Computed values

DFT (PBE) run on monoclinic KSb5S8 (Pc, no. 7) finished: calculated direct gap E_g^dir = 1.60 eV; vs measured: optical gap 1.82 eV (crystalline)
r2SCAN-L run on monoclinic Nb2Cs3AsSe11 (Cc, no. 9) finished: calculated direct gap E_g^dir = 1.40 eV
PBE0 run on monoclinic hafnium dioxide, structure relaxed at the r²SCAN level finished: calculated direct gap E_g^dir = 6.52 eV; vs measured: smallest direct gap 5.61 eV (monoclinic, powder, 300 K, diffuse reflectance)
HSE06 with spin-orbit coupling run on tetragonal Ag5CsTe3 (P4_2/mnm, no. 136), structure from r2SCAN with the rVV10 vdW correction finished: calculated direct gap E_g^dir = 0.38 eV
CAM-B3LYP run on wurtz-stannite GaCd2AgS4, structure relaxed at the r²SCAN level finished: calculated direct gap E_g^dir = 4.85 eV; vs measured: band gap 2.28 eV (single crystal, 297 K, optical absorption edge)
r2SCAN0 run on orthorhombic rhodium sesquisulfide (Pbcn, no. 60), structure relaxed at the r²SCAN level finished: calculated direct gap E_g^dir = 1.92 eV; vs measured: band gap 0.8 eV (300 K, thermal activation)
G0W0@r2SCAN, plus r2SCAN's shift by spin-orbit coupling run on monoclinic Rb4GeP4S12 (C2/c, no. 15), structure from r2SCAN with the rVV10 vdW correction finished: calculated direct gap E_g^dir = 4.03 eV
r2SCANh run on Rb2AgVS4 (Fddd) finished: calculated direct gap E_g^dir = 2.39 eV
PBE0 run on γ-silicon nitride (Fd-3m, no. 227) finished: calculated direct gap E_g^dir = 5.58 eV; vs measured: band gap 4.8 eV (cubic spinel, powder, soft X-ray absorption and emission spectroscopy)
PBE0 run on Tl2CeP2S7 (P21/c) finished: calculated direct gap E_g^dir = 3.99 eV
B3LYP run on orthorhombic EuLiPSe4 (Ama2, no. 40) finished: calculated direct gap E_g^dir = 2.22 eV; vs measured: band gap 2.0 eV
HSE06, corrected for spin-orbit coupling run on vacancy-ordered double perovskite cesium hexabromotellurate (Fm-3m, no. 225) finished: calculated direct gap E_g^dir = 2.87 eV
PBE0 run on α-BeCl2 (Ibam) finished: calculated direct gap E_g^dir = 8.48 eV
CAM-B3LYP run on cubic perovskite cesium lead trichloride, structure from r2SCAN with the rVV10 vdW correction finished: calculated direct gap E_g^dir = 5.18 eV
PBE0 run on AuCl3 (P21/c) finished: calculated direct gap E_g^dir = 3.61 eV
HSE06, corrected for spin-orbit coupling run on orthorhombic Cu3Bi6S10I (Pnma, no. 62) finished: calculated direct gap E_g^dir = 1.08 eV
r2SCAN0 run on ZnAs (Pbca), on the r2SCAN structure finished: calculated direct gap E_g^dir = 2.21 eV
HSEsol run on 1T-platinum(IV) sulfide finished: calculated direct gap E_g^dir = 1.99 eV
r2SCANh run on triclinic NaCaB5O6(OH)6·5H2O (P-1, no. 2) finished: calculated direct gap E_g^dir = 6.79 eV
HSE06+D3 run on scheelite LuLF finished: calculated direct gap E_g^dir = 10.17 eV; vs measured: band gap 11.0 eV (scheelite)
HSE06 with spin-orbit coupling run on orthorhombic InBiBa2S5 (Cmc2_1, no. 36), structure from r2SCAN with the rVV10 vdW correction finished: calculated direct gap E_g^dir = 2.49 eV
an optimally tuned hybrid with spin-orbit coupling run on hexagonal bismuth telluride chloride (P6_3mc, no. 186), structure from r2SCAN with the rVV10 vdW correction finished: calculated direct gap E_g^dir = 0.95 eV; vs measured: band gap 0.77 eV (an absorption edge that doping may raise slightly, at 5 K, by infrared transmission, on thin flakes)
optB86b-vdW run on CaAlSiN3 (Cc) finished: calculated direct gap E_g^dir = 3.40 eV; vs measured: CaAlSiN3 (orthorhombic, Cmc21): band gap 4.91 eV
HSE06 hybrid DFT run on trigonal rubidium hexafluorozirconate (P-3m1, no. 164) finished: calculated direct gap E_g^dir = 9.21 eV
B3LYP run on Cs2Hg6S7 (P42nm), on the r2SCAN+rVV10 structure finished: calculated direct gap E_g^dir = 1.82 eV; vs measured: band gap 1.63 eV (tetragonal)
BEEF-vdW run on tetragonal Nd10OSe14 (I4_1/acd, no. 142) (remark: 4f levels left out) finished: calculated direct gap E_g^dir = 1.52 eV
G0W0@PBE run on monoclinic Pb2NbO8Se2Cl (P2_1, no. 4), structure relaxed at the r²SCAN level finished: calculated direct gap E_g^dir = 4.39 eV
PBE0 run on ZnIn2Te4 (I-4) finished: calculated direct gap E_g^dir = 2.32 eV; vs measured: smallest direct gap 1.87 eV (reflectivity)
G0W0@r2SCAN, plus r2SCAN's shift by spin-orbit coupling run on SrZrO3 (Pnma), on the r2SCAN structure finished: calculated direct gap E_g^dir = 5.93 eV
r2SCAN0 run on melilite-type CdSr2Ge2OS6 finished: calculated direct gap E_g^dir = 4.75 eV; vs measured: band gap 3.13 eV (powder, 295 K, diffuse reflectance)
B3LYP run on pyrochlore-type lanthanum zirconate finished: calculated direct gap E_g^dir = 6.01 eV
PBE0 run on beta-uranyl oxide finished: calculated direct gap E_g^dir = 4.14 eV; vs measured: band gap 2.17 eV (experimental value quoted from Idriss)